DFT results

Task: estimate the PET-OMat-S (machine-learned potential) result for YAuCd [P4/mmm].
Answer: incompressibility 73 GPa

Q: What does r2SCAN+SOC give for AuSrP [#119]?
A: The density of states within about 0.4 eV of the Fermi energy is 0.184 states/eV per atom.

Task: estimate the optPBE-vdW result for Cr2HfZrTa2C6 [Pmn21] (2 + 2 superlattice) (remark: not the ground state).
Answer: total magnetic moment per atom 0.34 μ_B/atom

Q: What does DFT-HSE06 give for post-perovskite MgGeO3?
A: The computed Eg is 4.71 eV.
As measured, MgGeO3 (Pbca) has an optical gap of 5.68 eV (polycrystal, 295 K, diffuse reflectance).

Task: estimate the HSE12s result for IrCo3 [Imm2].
Answer: computed Eg 0.00 eV

Task: estimate the PET-OMat-S (machine-learned potential) result for Al2S2Te [#109].
Answer: enthalpy of formation -0.88 eV/atom

Q: What does PBEsol0 give for Bi2Ru3Ti2 [#160]?
A: The computed Eg is 1.38 eV.

Task: estimate the DFT (LDA) result for Nb2SiC [P63/mmc] (remark: doubtful: it includes the strain energy of another functional's geometry).
Answer: enthalpy of formation -0.63 eV/atom